Simulation summary

ideal beta-cristobalite GeO2; TPSS; volume: 21.0 Å³/atom [experiment: GeO2 (P42/mnm): volume 9.22 Å³/atom (diffraction)]
griceite (LiF); PBE0@PBE; computed band gap: 12.47 eV [experiment: band gap 13.6 eV (NaCl structure)]
MgPbSSe [No. 156]; PBE; volume: 31.3 Å³/atom
Sn2CGe [No. 25], at 3 GPa; PBEsol; longest distance from C to its first shell of neighbours: 1.965 Å; change in volume: -3.897 %
CdSnS2 [No. 99], with the lattice vectors of SnMgS2; MS2; density of states within about 0.2 eV of the Fermi level: 0.061 states/eV per atom
Pb2ScAu [No. 225]; PBE; volume: 24.7 Å³/atom
Al2In3As3P2 [No. 160]; PBE; hole mass (harmonic mean over directions): 0.102 m_e
InSe, sheet, +1% biaxial strain in its plane; LDA; lowest optical phonon at the zone centre (negative if imaginary): 68.32 cm⁻¹
Cr2O3F [No. 38]; PBE+U; formation energy: -2.32 eV/atom
ordered Hf0.5Zr0.5N [No. 123]; PBEsol; bulk modulus: 281 GPa
FeMoPBi [P3m1], +3.38% shear strain between [0001] and [1-100]; LDA; magnetic moment: 0.00 μB/atom
Y2Se2Te [I-4m2]; LDA; formation energy: -1.49 eV/atom